Computed values

formula  space group  case  theory  remark  result  measured
SrSc2NbO6  R32  -  PBEsol  -  volume 12.5 Å³/atom  -
Sn4C3Ge  Amm2  -  PBE+D3(BJ)  -  energy of formation 0.86 eV/atom  -
InB5N6  Cm  -  mBJ  doubtful  hole mass (harmonic mean over directions) 1.135 m_e  -
ordered Mg0.125Zn0.875O  Pm  -  PBEsol  -  computed smallest direct gap 0.818 eV  -
BaTaO3  Pm-3m  -  r2SCAN  -  density of states within about 0.2 eV of the Fermi level 0.246 states/eV per atom  -
Föppl-structure LiO  -  uniaxially strained by +0.8% along [11-20]  PBE  -  volume 8.3 Å³/atom  unstrained LiO (P63/mmc): volume 8.47 Å³/atom (diffraction)
LiVF3  R-3  +0.5% biaxial strain parallel to (0001)  PBEsol  -  largest spin moment on one atom 2.313 μB; energy relative to the unstrained cell -0.066 meV/atom; mean in-plane stress, positive in tension 0.404 GPa  -
NaCoZr2Cl11  C2/m  -  PBE  -  net moment 0.20 μB/atom  -
Sc3C2F  P-3m1  -  PBEsol  -  computed band gap 0.33 eV  -
NaLiNb2O6  R3  -  PBEsol  -  volume 11.3 Å³/atom  -
In2GaAlN4  Cm  -  GW (G₀W₀@PBE)  -  computed band gap 1.31 eV  -
L10 CoPt  -  -  EAM (force field)  -  volume 12.9 Å³/atom  volume 13.34 Å³/atom (diffraction)
In2SbCl  Pmn2_1  uniaxially strained by -2% along [010]  PBEsol  without LO-TO splitting  top optical phonon 217 cm-1  -
Ba2AgAuBi2  P-6m2  uniaxially strained by -1% along [0001]  LDA  doubtful  lattice constant c 8.935 Å  -
Al2NP  R3m  -  PET-OMat-S (machine-learned potential)  -  energy of formation -0.70 eV/atom  -
Ca3TaO4  Pm-3m  -  PW91+U  doubtful  density of states within about 0.4 eV of the Fermi level 0.340 states/eV per atom  -
CdInS2Br  C2/m  on the lattice of CdBiS2Br  r2SCAN+D3(BJ)  -  computed smallest direct gap 1.380 eV  -
Al4PAs2Sb  Pmm2  -  PBEsol  -  computed band gap 0.59 eV  -
K2AgF4  I4/mmm  -1.5% biaxial strain parallel to (110)  PBEsol  -  density of states within about 0.2 eV of the Fermi level 0.407 states/eV per atom; energy relative to the unstrained cell 1.291 meV/atom; mean in-plane stress, positive in tension -0.641 GPa  -
TiO2  P3_221  -  PBEsol  -  lowest optical phonon at the zone centre (negative if imaginary) 16.91 cm⁻¹; mean electronic relative permittivity 3.664; long-wavelength refractive index (mean over directions) 1.914; birefringence (extraordinary less ordinary index) 0.036  TiO2 (anatase, I41/amd): refractive index 2.55 (in air); TiO2 (rutile, P42/mnm): electronic permittivity 7.37 (weighted mean over directions), size of the birefringence 0.287 (mean value)
Cd2SO  P4/mmm  -1% biaxial strain parallel to (110)  r2SCAN  -  energy relative to the unstrained cell 1.917 meV/atom; mean in-plane stress, positive in tension -1.873 GPa  -
rhombohedral perovskite BiAlO3  -  uniaxially strained by +2.4% along [0001]  PBEsol  -  lattice constant a 5.360 Å; lattice constant c 13.62 Å; density 8.350 g/cm³; mean distance to the nearest neighbour 1.970 Å; shortest distance from O to its first shell of neighbours 1.886 Å; mean transverse strain -0.263 %  unstrained BiAlO3 (R3c): a = 5.375, c = 13.391 Å (powder); unstrained BiAlO3 (perovskite, R3c): density 8.201 g/cm³ (from unit-cell volume)
CrNbN2  P-6m2  ferromagnetic (0001) planes stacked antiferromagnetically  PBEsol  -  volume 9.3 Å³/atom  -
δ′-NbN  P63/mmc  -2% biaxial strain in the (10-10) plane  PET-OMAD-S (machine-learned potential)  without LO-TO splitting  top optical phonon 686 cm-1  -